Comparing methods with experiment: lattice constant a

### D023-ZrGa3
| source | value | notes |
|---|---|---|
| lab | 3.96 Å | D023 |
| lab | 3.965 Å | tetragonal |
| DFT-r2SCAN | 3.953 Å | calculated |
| DFT-PBE | 3.99 Å | calculated |
| DFT-PBEsol | 3.93 Å | calculated |

### CeNi4Cd (F-43m)
| source | value | notes |
|---|---|---|
| lab | 7.069 Å | diffraction |
| DFT-PBE | 7.088 Å | calculated |

### SrNiF6 (R-3m)
| source | value | notes |
|---|---|---|
| lab | 7.074 Å | diffraction |
| DFT-r2SCAN | 7.105 Å | calculated |
| DFT-HSE06 | 7.179 Å | calculated |

### AgIn2 (I4/mcm)
| source | value | notes |
|---|---|---|
| lab | 6.883 Å | CuAl2 type |
| DFT-PBE | 7.431 Å | calculated |

### Ba2MnTeO6 (Fm-3m)
| source | value | notes |
|---|---|---|
| lab | 8.207 Å | 2.1 K, neutron powder diffraction |
| lab | 8.211 Å | 100 K, diffraction |
| lab | 8.19 Å | cubic ordered perovskite |
| DFT-r2SCAN | 8.219 Å | calculated |

### rhombohedral ErOF
| source | value | notes |
|---|---|---|
| lab | 3.782 Å | rhombohedral, hexagonal axes |
| DFT-PBEsol | 3.761 Å | calculated |
| rVV10 | 3.817 Å | calculated |

### SmTiGe (I4/mmm)
| source | value | notes |
|---|---|---|
| lab | 4.079 Å | diffraction |
| DFT-PBEsol | 4.015 Å | calculated |

### tetragonal Ru2Sn3
| source | value | notes |
|---|---|---|
| lab | 6.172 Å | chimney-ladder, tP20 |
| lab | 6.178 Å | tetragonal Ru2Sn3 type, 298 K |
| DFT-PBEsol | 6.161 Å | calculated |